First-principles data

Within r2SCAN, the neutral La vacancy in tetragonal LaCo<sub>2</sub>C<sub>2</sub> [I4/mmm] (supercell size: 25 atoms, reference: pure elements) (remark: doubtful: it includes the strain energy of another functional's geometry) is found to have a formation energy of 1.6 eV.
orthorhombic K<sub>3</sub>AuGe<sub>4</sub> [Pmmn] was studied in WC (remark: doubtful: it includes the strain energy of another functional's geometry), where its enthalpy of formation equals -0.3 eV atom⁻¹.
A (100) slab of tetragonal Ba<sub>4</sub>In<sub>2</sub>S<sub>5</sub>Te<sub>2</sub> [P4/mbm] (4.2 Å slab) was studied in PBE0@PBE, where its computed smallest valence-to-conduction band gap at the same k-point equals 3.313 eV.
monoclinic Ge<sub>2</sub>HfSi<sub>3</sub>N<sub>8</sub> [Pm] was studied in PET-MAD-S 1.6+D3(BJ) (machine-learned potential), where its volume equals 12 Å³ per atom.
Within r²SCAN+rVV10, a sheet of Sb2Se3 [Pnma] (2 layers) is found to have an E<sub>vac</sub> − E<sub>VBM</sub> of 5.1 eV. When Sb2Se3 (orthorhombic, Pbnm setting, Pnma) is measured, the ionisation energy is 5.13 eV ((100) face, XPS valence band edge and secondary electron cut-off).
The neutral S vacancy in rhombohedral ordered SnS<sub>1.5</sub>Te<sub>0.5</sub> [R-3m] (cell size N<sub>atoms</sub> = 24) was studied in PBEsol, where its average outward displacement of the defect's nearest neighbors equals 0.101 Å and its max. displacement of host atoms equals 0.556 Å.
Pb incorporated on the Ag sublattice in chalcopyrite AgGaSe<sub>2</sub> (substitution level 1/8) was studied in PBE, where its energy of substitution equals 0.8 eV.
Within PBEsol, Cd incorporated on the In sublattice (site 4 of 4) in a sheet of ordered InSe<sub>0.75</sub>S<sub>0.25</sub> (6.25% Cd doping) (remark: doubtful) is found to have an electron affinity χ of 5.7 eV.